{"formula": "GaAl2N3", "sg": "I4/mmm, no. 139", "case": "+3% axial strain in the [100] direction", "xc": "PBEsol", "lattice constant c [Å]": 12.18, "density [g/cm³]": 5.175, "mean distance to the nearest neighbour [Å]": 2.011, "shortest distance from Ga to its first shell of neighbours [Å]": 2.061, "longest distance from Ga to its first shell of neighbours [Å]": 2.090, "mean transverse strain [%]": -0.499}
{"formula": "hcp La", "sg": "P63/mmc, no. 194", "case": "(10-10) biaxial strain, ε = -2.25%", "xc": "r2SCAN", "lattice constant c [Å]": 5.873, "density [g/cm³]": 6.267, "mean distance to the nearest neighbour [Å]": 3.664, "shortest distance from La to its first shell of neighbours [Å]": 3.664, "longest distance from La to its first shell of neighbours [Å]": 3.842, "strain normal to the (10-10) plane [%]": 1.593, "measured": "unstrained La (hexagonal close-packed, P63/mmc): density 6.17 g/cm³ (293 K)"}
{"formula": "KO3Br", "sg": "R3m, no. 160", "xc": "r2SCAN", "remark": "doubtful", "lattice constant c [Å]": 8.204, "mean distance from Br to its 3 nearest neighbours [Å]": 1.673, "measured": "a = 6.014, c = 8.156 Å"}
{"formula": "α-cristobalite SiO2", "sg": "P41212", "xc": "PBEsol", "remark": "doubtful", "lattice constant c [Å]": 7.041, "measured": "a = 4.97, c = 6.94 Å (low-cristobalite)"}
{"formula": "delafossite CuAlO2", "sg": "R-3m, no. 166", "case": "-0.75% axial strain in the [11-20] direction", "xc": "PBEsol", "lattice constant c [Å]": 16.94, "density [g/cm³]": 5.149, "mean distance to the nearest neighbour [Å]": 1.868, "shortest distance from Al to its first shell of neighbours [Å]": 1.902, "longest distance from Al to its first shell of neighbours [Å]": 1.911, "mean transverse strain [%]": 0.128, "measured": "unstrained CuAlO2 (delafossite, R-3m): a = 2.858, c = 16.958 Å; unstrained CuAlO2 (rhombohedral, R-3m): density 5.104 g/cm³ (X-ray)"}
{"formula": "2H-Si", "case": "(10-10) biaxial strain, ε = -3%", "xc": "r2SCAN", "lattice constant c [Å]": 6.146, "density [g/cm³]": 2.429, "mean distance to the nearest neighbour [Å]": 2.312, "shortest distance from Si to its first shell of neighbours [Å]": 2.312, "longest distance from Si to its first shell of neighbours [Å]": 2.339, "strain normal to the (10-10) plane [%]": 1.464, "measured": "unstrained Si (phase not stated): density 2.33 g/cm³ (77 K); unstrained Si (δ, hP4, P63/mmc): a = 3.8, c = 6.28 Å (metastable, decompressed from β-Si)"}
{"formula": "gray antimony (Sb)", "case": "(10-10) biaxial strain, ε = +1%", "xc": "PBEsol", "lattice constant c [Å]": 11.18, "density [g/cm³]": 6.699, "mean distance to the nearest neighbour [Å]": 2.915, "shortest distance from Sb to its first shell of neighbours [Å]": 2.915, "longest distance from Sb to its first shell of neighbours [Å]": 3.332, "strain normal to the (10-10) plane [%]": -0.745, "measured": "unstrained Sb (A7, R-3m): a = 4.307, c = 11.273 Å (299 K); unstrained Sb (rhombohedral, R-3m): density 6.7 g/cm³ (293 K)"}
{"formula": "O3-NaRhO2", "case": "(11-20) biaxial strain, ε = +1%", "xc": "PBEsol", "lattice constant c [Å]": 15.43, "density [g/cm³]": 5.999, "mean distance to the nearest neighbour [Å]": 2.145, "shortest distance from Rh to its first shell of neighbours [Å]": 2.065, "longest distance from Rh to its first shell of neighbours [Å]": 2.073, "strain normal to the (11-20) plane [%]": -0.592, "measured": "unstrained NaRhO2 (R-3m): a = 3.097, c = 15.527 Å (diffraction)"}